First-principles data

Calculations on rhombohedral AlSc$_2$YN$_4$ (R$\bar{3}$m) with DFT (r2SCAN) yield an average volume per atom of 11.4 Å^3/atom.

With PET-MAD-S 1.6 (machine-learned potential), we obtain for B27 TiSi (-1.5% strain applied along the [100] axis) an average volume per atom of 14.7 Å^3/atom.

Calculations on cubic FeF$_3$ (Pm$\bar{3}$m) with DFT (r2SCAN) yield a maximum spin magnetic moment on a single atom of 4.354 μB. As measured, FeF3 (pyrochlore, Fd-3m) has an ordered moment of 3.32 μB (for Fe, neutron diffraction).

With PET-MAD-S 1.6 (machine-learned potential), we obtain for tetragonal Cu$_2$FCl (P4/mmm) (remark: without LO-TO splitting) a highest phonon wavenumber at q = 0 (without LO–TO splitting) of 315 cm^-1.

Calculations on triclinic SnGeSi$_2$O$_8$ (P1) with DFT-PBEsol yield a calculated band gap of 3.09 eV.

With SevenNet-l3i5 (machine-learned potential), we obtain for orthorhombic CoSi (Pnma) an enthalpy of formation of -0.55 eV per atom. When CoSi (P213) is measured, the formation enthalpy is -100 kJ/mol (298 K).

Calculations on monoclinic SnGaAlCd$_3$O$_8$ (Cm) (+1% (010) biaxial strain) with HSE06@PBE yield a calculated minimum vertical band gap of 2.038 eV.

With GFN1-xTB (tight binding), we obtain for GaAlP2 (R3m) an average volume per atom of 21.9 Å^3/atom.

Calculations on vacancy-ordered double perovskite SnCs$_2$I$_6$ with DFT (LDA) (remark: doubtful) yield a G$_{VRH}$ of 5.44 GPa, an isotropic Young's modulus in the Voigt–Reuss–Hill (VRH) scheme of 14.96 GPa, a C$_{11}$ of 21.47 GPa, a C$_{12}$ of 18.90 GPa, a C$_{44}$ of 12.64 GPa and a ν$_H$ of 0.374.

With HSE06@PBE, we obtain for rhombohedral Al$_2$PSb (R3m) a calculated minimum vertical band gap of 1.044 eV.

With DFT (r2SCAN), we obtain for a sheet of Bi$_2$PbTe$_4$ a mean in-plane stiffness (2D Young's modulus) of 73.26 N/m.

Calculations on monoclinic Pb$_4$GeSe$_3$Te$_2$ (Cm) with DFT-PBE yield an average distance from the Ge site to its 6 nearest neighbors of 3.029 Å.

Calculations on tetragonal W$_3$Zr$_2$N$_5$ (I4/mmm) with PET-OMat-S (machine-learned potential) yield a lowest zone-centre optic mode frequency (negative when imaginary) of -201.9 cm^-1.

Calculations on hexagonal Zr$_3$C$_2$ (P6$_3$/mmc) with PET-MAD-S 1.6 (machine-learned potential) yield an average volume per atom of 16.0 Å^3/atom.

Calculations on monoclinic HgBa$_2$O$_3$ (C2/c) with PBE0@PBE yield a calculated minimum vertical band gap of 3.335 eV.

Calculations on hexagonal BN (P$\bar{6}$m2) (+2% (0001) biaxial strain) with GW (G₀W₀@PBEsol) yield a calculated minimum vertical band gap of 5.883 eV. As measured, BN (hexagonal layered, P63/mmc) has a smallest direct gap of 6.36 eV (film, 300 K, photocurrent excitation spectroscopy).

With PET-MAD-S 1.6 (machine-learned potential), we obtain for wurtzite AlN (P63mc) (on the lattice of GaN) an incompressibility of 144 GPa. As measured, unstrained AlN (hexagonal, P63mc) has a bulk modulus of 207.9 GPa.

Calculations on VFeP (F-43m) with AM05 yield an average volume per atom of 12.2 Å^3/atom.

With HSE06@PBE, we obtain for tetragonal WTeO$_6$ (P4mm) a calculated minimum vertical band gap of 2.631 eV.

Calculations on HfGeSiO6 (P2) with DFT-PBEsol yield a lowest zone-centre optic mode frequency (negative when imaginary) of -79.26 cm^-1.

Calculations on monoclinic V$_2$TiRuO$_8$ (Cm) with MACE-MPA-0 (machine-learned potential) yield a G$_{VRH}$ of 48.92 GPa and an isotropic Young's modulus in the Voigt–Reuss–Hill (VRH) scheme of 132.3 GPa.

Calculations on triclinic Pt$_2$AlAgF$_{12}$ (P$\bar{1}$) with DFT-PBEsol (remark: doubtful) yield a hole effective mass (harmonic mean over directions) of 6.369 m₀.

Calculations on orthorhombic Hf$_2$SnSiO$_8$ (Imm2) with mBJ yield a calculated band gap of 4.24 eV.

With DFT-PBE, we obtain for t-HfO$_2$ (under 2 GPa) (remark: without LO-TO splitting) a highest phonon wavenumber at q = 0 (without LO–TO splitting) of 663 cm^-1. Experimentally, HfO2 (P21/c) at ambient pressure has a highest zone-centre phonon of 773 cm⁻¹ (Raman scattering).

With GFN1-xTB (tight binding), we obtain for trigonal Ge$_5$Si$_3$ (P3m1) (uniaxial [0001] strain of -3.6%, laterally clamped) (remark: without LO-TO splitting) a highest phonon wavenumber at q = 0 (without LO–TO splitting) of 454 cm^-1.

With DFT (r2SCAN), we obtain for monoclinic ZnSnGe$_2$N$_4$ (Cm) an average volume per atom of 13.5 Å^3/atom.

With PET-MAD-S 1.6 (machine-learned potential), we obtain for 2H-SiGe (B4-type starting model) a G$_{VRH}$ of 48.92 GPa, an isotropic Young's modulus in the Voigt–Reuss–Hill (VRH) scheme of 122.0 GPa, a C$_{11}$ of 151.3 GPa, a C$_{12}$ of 53.01 GPa, a C$_{13}$ of 33.36 GPa and a C$_{33}$ of 180.1 GPa.

Calculations on L12 Ni3Ge (Pm-3m) with vdW-DF2 (remark: doubtful) yield an electronic DOS in a window of about ±0.2 eV centered on the Fermi energy of 0.533 states/eV per atom.

With rev-vdW-DF2, we obtain for Si5C4Ge (P3m1) an average volume per atom of 12.6 Å^3/atom.

Calculations on orthorhombic Cr$_2$AgNaF$_8$ (Immm) with DFT-PBEsol yield a hole effective mass (harmonic mean over directions) of 2.121 m₀ and a maximum spin magnetic moment on a single atom of 2.317 μB.

With DFT-PBEsol, we obtain for Cd4S3Te (P3m1) a lowest zone-centre optic mode frequency (negative when imaginary) of 22.94 cm^-1.

With DFT-PBEsol, we obtain for tetragonal CrBaSb$_2$ (I4/mmm) (-1.5% strain applied along the [001] axis) a net magnetic moment μ of 0.00 μB/atom.